First-principles data

| Compound | Space group | lab value | Method | Volume [Å³/atom] |
|---|---|---|---|---|
| CsScCl3 | P63/mmc | volume 28.28 Å³/atom (diffraction) | r2SCAN | 29.2 |
| Na3ScCl6 | P21/c, monoclinic | - | r2SCAN | 23.5 |
| Ce2Ta5O9 | P4/mmm, tetragonal | - | PBE | 13.1 |
| SnNb3S6 | P6322 | - | r2SCAN+rVV10 | 20.9 |
| Mn2FeCo3Si2 | P-4m2 | - | r2SCAN+rVV10 | 10.7 |
| WNiB2 | Pnma, orthorhombic | - | LDA | 8.8 |
| Rb2NaBiCl6 | Fm-3m, cubic | - | r2SCAN+rVV10 | 30.5 |
| V2O5 | C2/m, monoclinic | V2O5 (Pmmn): volume 12.65 Å³/atom (diffraction) | r2SCAN | 13.3 |
| SbAs7 | P1 | - | r2SCAN+rVV10 | 24.8 |
| VTcCl6 | P-1 | - | r2SCAN+U+rVV10 | 23.0 |
| ZrTi2S6 | P-31m, trigonal | - | optB86b-vdW | 20.1 |
| Bi2SiTeO8 | P-1, triclinic | - | r2SCAN | 11.7 |
| Zr2MnSi2 | P4/mbm, tetragonal | - | r2SCAN | 17.1 |
| TlCr5Te6Se2 | C2/m, monoclinic | - | PBE | 25.7 |
| alpha-CsSb | P212121 | volume 46.16 Å³/atom (diffraction) | r2SCAN | 48.3 |
| Sb2S3 | Pna21, orthorhombic | Sb2S3 (Pnma): volume 24.25 Å³/atom (diffraction) | r2SCAN+rVV10 | 27.4 |
| Li9Ir4Ga5 | P-3m1 | - | r2SCAN | 13.4 |
| CuSe2Br | P21/c | - | HSEsol | 25.2 |
| TbMn6GaGe5 | P-6m2, hexagonal | - | r2SCAN | 15.3 |
| KPt2P | P63/mmc | - | r2SCAN | 22.6 |
| LuFeGa | Ama2, orthorhombic | - | r2SCAN | 17.0 |
| Ni2GaOF5 | Pmn21, orthorhombic | - | r2SCAN+U | 10.9 |
| ZrNbI5 | P-1, triclinic | - | r2SCAN+D4 | 34.5 |
| Ca2CoFeO6 | P21/c, monoclinic | - | r2SCAN+U | 10.6 |
| TiHCl | R-3m, rhombohedral | - | r2SCAN+rVV10 | 13.0 |
| LaB3O6 | C2, monoclinic | LaB3O6 (C2/c): volume 10.60 Å³/atom (diffraction) | r2SCAN | 10.2 |
| Sr2Ir3Ga | P63/mmc, hexagonal | - | r2SCAN | 19.2 |
| AlCrF6 | R-3, rhombohedral | - | r2SCAN+U | 11.2 |
| CaHf(BO3)2 | R-3c, rhombohedral | - | PBE | 11.7 |
| CoTl8O | P4/nmm, tetragonal | - | r2SCAN | 26.8 |
| RbAuCl2 | P4/mmm, tetragonal | - | r2SCAN+rVV10 | 32.4 |
| TiNb4Si3 | I4/mcm | - | PBE | 15.9 |